{"compound": "MnCo5Pt4", "space_group": "C2/m", "system": "(100) surface", "method": "r2SCAN", "work function [eV]": 4.31}
{"compound": "Sc2WAl3", "space_group": "P4332", "system": "(100) surface", "method": "r2SCAN", "work function [eV]": 3.64}
{"compound": "Ti3Al6Ge", "space_group": "Cmmm", "system": "(130) surface", "method": "PBEsol", "work function [eV]": 4.29}
{"compound": "pyrite iridium ditelluride", "system": "(110) surface", "method": "r2SCAN+rVV10", "work function [eV]": 4.79, "experiment": "IrTe2 (P-3m1): work function 5.3 eV (single crystal, (001) face, 298 K, photoemission secondary-electron edge)"}
{"compound": "Pd4Sb", "space_group": "I4/m", "system": "(110) surface", "method": "r2SCAN", "work function [eV]": 4.81}
{"compound": "Y3GeC", "space_group": "Pnma", "system": "(001) surface", "method": "PBEsol", "work function [eV]": 2.39}
{"compound": "SnGe8", "space_group": "P-3", "system": "(0001) surface", "method": "r2SCAN+rVV10", "work function [eV]": 4.56}
{"compound": "HfVS4", "space_group": "P2/m", "system": "(001) surface", "method": "r2SCAN+rVV10", "work function [eV]": 6.27}